[r2SCAN] SrLaH₅ in P4/mmm: calculated bandgap = 0.79 eV
[HSE06] Li₂PdCl₆ in P3̄1m: calculated bandgap = 2.81 eV
[r2SCAN] Th₂Pd₂In in P4/mbm: calculated bandgap = 0.00 eV
[HSE06] scheelite-type yttrium orthovanadate: calculated bandgap = 4.40 eV; vs experiment: YVO4 (I41/amd): band gap = 3.7 eV (host lattice of activated phosphor)
[HSE06] PbUO4 in Pbcm: calculated bandgap = 3.14 eV
[HSE06] Hf₂Br₆Cl in C2/m: calculated bandgap = 1.12 eV
[r²SCAN+D4] ScTe₂ in P3̄m1: calculated bandgap = 0.00 eV
[HSE06] PbInF₇ in P2₁/c: calculated bandgap = 4.08 eV
[PBEsol] dicalcium phosphate in P2₁: calculated bandgap = 5.26 eV
[r2SCAN] Zr₂Nb₃Si₃ in P6₃/mcm: calculated bandgap = 0.00 eV
[HSE06] SnP₂S₆ in R3: calculated bandgap = 2.03 eV; vs experiment: band gap = 2.3 eV (layered rhombohedral R3, single crystal, UV-Vis-NIR transmission)
[evGW0] cadmium pyrophosphate in C2/m: calculated bandgap = 6.32 eV
[PBE] LiYGa₄ in P6̄m2: calculated bandgap = 0.00 eV
[PBE] lanthanum disilicide in P6/mmm: calculated bandgap = 0.00 eV; vs experiment: LaSi2 (tetragonal, I41/amd): band gap = 0 eV (a metal, no gap)
[r2SCAN] AuAs₄ in P2₁/c: calculated bandgap = 0.00 eV
[GW (G0W0 from r²SCAN)] defect chalcopyrite cadmium aluminum selenide in I4̄: calculated bandgap = 3.71 eV; vs experiment: band gap = 3.07 eV (single crystal, 85 K, transmittance and reflectance)
[r2SCAN] ScRhSb in F4̄3m: calculated bandgap = 0.00 eV
[HSE06] germanium selenide in P6₃mc: calculated bandgap = 1.78 eV; vs experiment: GeSe (Pnma): band gap = 1.08 eV (indirect)
[HSE06] AuI in P42/ncm: calculated bandgap = 2.20 eV
[HSE06] rhombohedral holmium oxyfluoride (remark: 4f levels left out): calculated bandgap = 6.80 eV
[r²SCANh] NaCl-type cesium hydride: calculated bandgap = 3.26 eV; vs experiment: band gap = 4.4 eV (at zero pressure)
[r2SCAN] NaVN₂ in R3̄m: calculated bandgap = 0.00 eV
[r2SCAN] post-perovskite sodium nickel fluoride: calculated bandgap = 3.31 eV
[r2SCAN] Zr₃Ni in Cmcm: calculated bandgap = 0.00 eV